## AlMnScS4 in Imma, No. 74
PBEsol+DMFT results
largest paramagnetic-state d-shell local moment at long times: 4.754 Bohr magnetons
max. d-shell μ_inst: 4.779 Bohr magnetons

## fluorite-type PtAl2 in Fm-3m, (311) surface, 7.1 Å film
BEEF-vdW results
remark: doubtful: it includes the strain energy of another functional's geometry
surface energy σ: 1.70 J/m2

## InAu2Mg3 in P4/mmm, No. 123
DFT-HSE06 results
remark: doubtful
density of states within about 0.2 eV of the Fermi energy: 0.285 states/eV per atom

## MoN in P3m1, No. 156, molybdenum-site zirconium, 1 in 18
GAM results
density of states within about 0.4 eV of the Fermi energy: 0.567 states/eV per atom

## BiTe2Br4 in P-1, No. 2
HSE06+D3 results
calculated min. direct gap: 1.613 eV

## FeVTa2 in Pm-3m, No. 221
PET-OMat-S (machine-learned potential) results
atomic volume: 15.0 Å³ per atom

## AuZr3Hf3Sb2 in P-62m, No. 189, (10-10) slab, 6.7 Å film
EV93 results
work function φ: 3.53 eV

## SnGe2SiSe7S in P1
DFT-PBEsol results
v_L (polycrystal): 2.687 km/s
S-wave velocity of the polycrystalline material: 1.563 km/s
θ_D from elastic constants: 171.9 K

## PbCuAsO4 in P-1, No. 2
HLE16 results
calculated band-gap energy: 2.80 eV

## GaCuOS in P21/c, No. 14, (001) slab, 14.7 Å film
DFT-HSE06 results
calculated band-gap energy: 1.85 eV

## WTa2B2 in P4/mbm, No. 127, (100) slab, 12.1 Å film
DFT-PBEsol results
work function φ: 4.36 eV

## Ni3PdSe6 in R3, No. 146
HSEsol results
density of states within about 0.4 eV of the Fermi energy: 0.424 states/eV per atom

## In2Hf6N in P-3m1, No. 164, (0001) slab, 20.4 Å film
DFT-HSE06 results
density of states within about 0.2 eV of the Fermi energy: 0.696 states/eV per atom

## Sn3AgNi12 in P4/mmm, No. 123
DFT-PBEsol results
lattice parameter along the a axis: 3.671 angstrom
lattice constant c: 14.62 angstrom

## Zr2Hf in Cmcm, No. 63, (001) slab, 5.1 Å film
GAM results
density of states within about 0.2 eV of the Fermi energy: 1.716 states/eV per atom

## SnPdSe3 in P21/m, No. 11, 2D slab, 2 layers
r²SCAN+D3(BJ) results
cleavage energy: 0.40 J/m2

## NbTa6 in C2/m, No. 12, (100) slab, 15.4 Å film
r²SCAN+SOC results
work function φ: 4.12 eV

## Ge2Te3 in P-31m, No. 162
rev-vdW-DF2 results
formation energy: -0.03 eV atom⁻¹

## InAu4 in I4/m, No. 87
DFT-HSE06 results
density of states within about 0.2 eV of the Fermi energy: 0.251 states/eV per atom

## ZrHf3S5Te3 in P3m1, No. 156, tellurium-site bromine (site 3 of 3), 1 in 12
rVV10 results
density of states within about 0.4 eV of the Fermi energy: 0.307 states/eV per atom

## hexagonal FeGe in P6/mmm, No. 191
DFT-r2SCAN results
density of states within about 0.4 eV of the Fermi energy: 0.567 states/eV per atom
spin polarization near E_F: -6.30 %
maximum local spin moment: 2.146 Bohr magnetons
experiment: ordered moment = 1.5 μB (B35-type hexagonal kagome (CoSn type), single crystal, for Fe, neutron scattering)

## Y4Pd2Ag in R-3m
PET-OMat-S (machine-learned potential) results
C44: 25.40 GPa
Poisson's ratio (Voigt–Reuss–Hill average): 0.368
v_L (polycrystal): 3.793 km/s
S-wave velocity of the polycrystalline material: 1.734 km/s
θ_D from elastic constants: 199.1 K

## SrCaSiO4 in P21/m, Sb substituting for Si, 1 in 4
sX-LDA results
calculated occupied-unoccupied gap: 1.988 eV
total spin magnetic moment of the cell: 1 Bohr magnetons
maximum local spin moment: 0.295 Bohr magnetons

## VTe3 in P21/m, No. 11
optPBE-vdW results
atomic volume: 27.9 Å³ per atom